Simulation summary

monoclinic Ba₂PbZr₃O₉ (C2, No. 5), +3.6% biaxial strain in the (100) plane by LDA → calculated band-gap energy 3.14 eV
tetragonal RuPt₃Al₄ (P4/mmm, No. 123) by optPBE-vdW → calculated band-gap energy 0.00 eV
Pb5Hf3Ti2O15 (R3m) by HSE06 → calculated band-gap energy 3.87 eV
monoclinic Ga₃AlN₂As₂ (Pm, No. 6), +2% biaxial strain in the (001) plane by HSE06 → calculated band-gap energy 0.00 eV
trigonal Ga₃AlTeSe₃ (P3m1, No. 156), at 2 GPa by HSE06+D3 → calculated band-gap energy 1.30 eV
monoclinic AlNbO₄ by OFR2 → calculated band-gap energy 3.73 eV
orthorhombic Cd₆MgZnS₆Se₂ (Fmm2, No. 42), +3.6% biaxial strain in the (010) plane, other dimensions held by r2SCAN → calculated band-gap energy 1.30 eV
tetragonal TaW₄V₄ (I4/mmm, No. 139) by r2SCAN → calculated band-gap energy 0.00 eV
tetragonal Al₅SiS₄ (I4/m, No. 87) by MGGAC → calculated band-gap energy 0.00 eV
tetragonal TaIr₃ (I4/mmm, No. 139) by HSE06 → calculated band-gap energy 0.00 eV
hexagonal BaCo₃Cu₂ (P6/mmm, No. 191) by HSEsol → calculated band-gap energy 0.00 eV
cubic UPt₄Ag (F4̄3m, No. 216) by HSE06 → calculated band-gap energy 0.00 eV
trigonal GeSb₄S₇ (P3̄m1, No. 164) by r2SCANh → calculated band-gap energy 0.93 eV
hexagonal MgY₂SnO₆ (P6̄m2, No. 187), on the lattice of MgSc2SnO6 by HSE06 → calculated band-gap energy 2.32 eV
cubic RhBiSe (P2₁3, No. 198), +3% biaxial strain in the (111) plane by LDA (remark: doubtful: the gap is so narrow that the bands may be crossed or inverted) → calculated band-gap energy 0.03 eV
trigonal In₂CuGeO₅ (P3m1, No. 156), on the lattice of Sc2CuGeO5 by BEEF-vdW → calculated band-gap energy 0.00 eV
tetragonal La₂Au₃Al₄Ge (P4̄m2, No. 115) by LAK → calculated band-gap energy 0.00 eV
tetragonal CO₂ (P4₂/mnm, No. 136), at 2 GPa by DD-r2SCANH → calculated band-gap energy 11.63 eV
NiAgIn2 (P21/m) by LDA → calculated band-gap energy 0.00 eV
monoclinic Zr₄Ir₄Si₃Ge (Pm, No. 6), -3% uniaxial strain along [100] by HISS → calculated band-gap energy 0.00 eV
rhombohedral RbTaCl₆ (R3̄m, No. 166) by HSE06 → calculated band-gap energy 3.88 eV
monoclinic Fe₃Pd (P2/m, No. 10) by PBEsol → calculated band-gap energy 0.00 eV
monoclinic Cr₂Pd₃Pt₅ (Pm, No. 6), spins alternating (001) planes by vdW-DF2 → calculated band-gap energy 0.00 eV
tetragonal F (I4/m, No. 87), at 4 GPa by HSE06+D3(BJ) → calculated band-gap energy 5.83 eV
tetragonal Mn₂PtPdNi₂ (P4/mmm, No. 123), at 6 GPa by HSE06 → calculated band-gap energy 0.00 eV
monoclinic CuBS₂ (P2₁, No. 4) by DD-RSH-CAM → calculated band-gap energy 2.55 eV [experiment: CuBS2 (I-42d): optical gap = 3.61 eV (at an unstated temperature, by diffuse reflectance, on a powder)]
tetragonal CrAl₄ (I4/m, No. 87) by r2SCAN (remark: doubtful: it relaxed to a cell whose proportions differ from the given one's by over 8%) → calculated band-gap energy 0.00 eV
orthorhombic Hf₂Co₂SiGe₃ (Amm2, No. 38) by HSE06 → calculated band-gap energy 0.00 eV
tetragonal YNbO4 (I41/a), at 4 GPa by r2SCAN → calculated band-gap energy 4.33 eV [experiment: YNbO4 (C2/c): optical gap = 4.4 eV (at an unstated temperature, from Tauc plots of transmittance, on a single crystal)]
orthorhombic Sc₂InGaN₄ (Ima2, No. 46) by LDA → calculated band-gap energy 1.94 eV
Ga2B3NP4 (R3m) by BLYP → calculated band-gap energy 0.00 eV
monoclinic OsAsP (P2/m, No. 10) by HSE06 → calculated band-gap energy 1.16 eV